First-principles data

With r2SCAN, we obtain for La6CoSn2 (Amm2) a D_calc of 6.65 g/cc, an energy relative to the most stable decomposition products of 42 meV/atom, a cohesive energy (E_coh) of 4.36 eV per atom and an electronic density of states at the Fermi level N(EF) of 0.85 per eV per atom.
With r²SCAN+rVV10, with independent particles, we obtain for monoclinic SbSc4Te4 (#12) an extinction coefficient κ of the film at a wavelength of 193 nm of 1.70 and a refractive index n of the film at 193 nm of 1.77.
Measurements on Bi2SeTe2 (alloy, R-3m) find a bulk modulus of 38.3 GPa (synchrotron powder diffraction). Calculations on tetradymite-type Bi2SeTe2 with r2SCAN yield a bulk modulus B of 20 GPa.
With r²SCAN+rVV10, we obtain for monoclinic S2Sb3Te2 (#12) a transport spin polarization (negative if minority spins dominate) of 0.00 %, a Fermi velocity (RMS average) of 8.21 10⁵ m/s, an ωp,min over all directions of 1.51 eV, a resistivity × mean free path (ρλ) of 29.8 10⁻¹⁶ Ω m², a minimum ρλ over the transport axes of 15.8 10⁻¹⁶ Ω m² and a ρλ along the worst axis of 128.1 10⁻¹⁶ Ω m².
With the bands' velocities (r²SCAN, with PBEsol's spin-orbit correction), we obtain for trigonal Al4C4Hf (#164) an unscreened free-carrier plasma energy (r2SCAN meta-GGA, any SOC correction included) of 1.73 eV.
With r2SCAN, we obtain for monoclinic Hg3S2Se (#9) an elastic shear modulus of 14 GPa and a tensile modulus of 39 GPa.
With r²SCAN, for the best-conducting or the mean polarisation, we obtain for orthorhombic Ni2SnTm6 (#71) (remark: above a zero of ε1 at 0.63 eV that is too damped to count) a lowest plasmon energy (best-conducting or mean polarization) of 13.73 eV.
With r2SCAN, we obtain for tetragonal AlHf4Os5(103) (#123) a surface energy per unit area of 3.0 J m-2.
Calculations on monoclinic BiCa2O6Sc (#14) with r2SCAN yield a r2SCAN electronic dielectric constant of 4.44.
With PBEsol, we obtain for cubic BaBe13 (#226) a V/N of 10 A^3/atom.
Calculations on BaBi2O6 (P-31m) with r2SCAN yield a r2SCAN phonon thermal conductivity in the a direction at room temperature from Boltzmann transport theory of 4.94 W m⁻¹ K⁻¹, a lattice contribution to the thermal conductivity along b at room temperature (Boltzmann transport, r2SCAN meta-GGA) of 4.94 W m⁻¹ K⁻¹, a lattice thermal conductivity along the c axis at room temperature (BTE, r2SCAN) of 2.62 W m⁻¹ K⁻¹, a Λ at κ_cum/κL = 0.5 (r2SCAN phonon BTE, 300 K) of 21.9 nm, an average LTC at room temperature excluding isotope scattering, from r2SCAN Boltzmann transport calculations of 4.18 W m⁻¹ K⁻¹ and a four-phonon scattering rate of heat-carrying phonons normalized to their total rate at room temperature (Boltzmann equation, r2SCAN functional) of 6.7 %.
With r²SCAN+rVV10, we obtain for orthorhombic Mg2Te3Zn (#44) a magnetization M of 0.0 Bohr magnetons per atom.
Calculations on ZnMnGa4Se8 (P-4) (temperature: 300) with PBEsol (remark: without scattering by spins) yield a phonon thermal conductivity κph in the best heat-conducting direction at room temperature (Boltzmann transport, PBEsol functional) of 6.27 W m⁻¹ K⁻¹, a κl,avg (300 K, isotopically pure, BTE, PBEsol) of 5.41 W m⁻¹ K⁻¹, a lattice thermal conductivity along the a axis at room temperature from the Boltzmann transport equation with the PBEsol functional of 4.81 W m⁻¹ K⁻¹, a b-axis lattice thermal conductivity κ_lat at room temperature (PBEsol, phonon BTE) of 4.81 W m⁻¹ K⁻¹ and a phonon contribution to the thermal conductivity along c at room temperature (Peierls–Boltzmann equation, GGA-PBEsol) of 6.27 W m⁻¹ K⁻¹.
Calculations on tetragonal GaHfZn2 (#123) with r²SCAN+rVV10 yield an elastic shear modulus of 80 GPa and a tensile modulus of 198 GPa.
Calculations on Cd4ZnO5 (Cmc21) (temperature: 300) with r2SCAN yield a lattice thermal conductivity along the c axis at room temperature (BTE, r2SCAN) of 7.08 W m⁻¹ K⁻¹.
Experimentally, TeZn (F-43m) has a thermal conductivity of 0.18 W/(cm K) (300 K, lattice part) and a thermal conductivity of 0.18 W/(cm K) (cubic, 300 K). Calculations on sphalerite TeZn with r2SCAN yield a r2SCAN phonon thermal conductivity in the a direction at room temperature from Boltzmann transport theory of 19.07 W m⁻¹ K⁻¹, a lattice contribution to the thermal conductivity along b at room temperature (Boltzmann transport, r2SCAN meta-GGA) of 19.07 W m⁻¹ K⁻¹, a lattice thermal conductivity along the c axis at room temperature (BTE, r2SCAN) of 19.07 W m⁻¹ K⁻¹, a Λ at κ_cum/κL = 0.5 (r2SCAN phonon BTE, 300 K) of 464.3 nm, an average LTC at room temperature excluding isotope scattering, from r2SCAN Boltzmann transport calculations of 19.89 W m⁻¹ K⁻¹ and a four-phonon scattering rate of heat-carrying phonons normalized to their total rate at room temperature (Boltzmann equation, r2SCAN functional) of 23.0 %.
Calculations on tetragonal AgAlMg2Te4 (#121) with r²SCAN+rVV10 yield a bulk modulus B of 43 GPa.
Calculations on CuAlTeS (Cc) with r²SCAN+rVV10 yield a magnetization M of 0.0 Bohr magnetons per atom.
With DD-r²SCANH with spin-orbit coupling, we obtain for tetragonal Ga2SSi (#122) a difference between the lowest direct and fundamental band gaps (E_dir − Eg) in DD-r2SCANH of 0.22 eV.
With r2SCAN, we obtain for monoclinic P4Rh7Y3 (#12) a formation energy from the elements of -1.2 eV per atom.
Calculations on TiP-type AsHf (#194) with rev-vdW-DF2 yield a V/N of 20 A^3/atom.
Calculations on icosahedral boron arsenide (AsB6) with r²SCAN+rVV10 with independent particles and HSE06's gap, at 589 nm yield a birefringence at 589 nm (if below the direct band gap) of 0.097 and an index of refraction at λ = 589 nm (if hν is below the direct bandgap) of 2.78.
Calculations on Pb2B2O5 (P21/c) with DD-RSH-CAM with spin-orbit coupling yield a calculated electronic band gap of 5.1 eV.
Calculations on tetragonal BiOSc2 (#129) with isotropic Eliashberg theory in r²SCAN yield a Tc obtained from the isotropic Eliashberg equations with the r²SCAN functional of 0.2 K.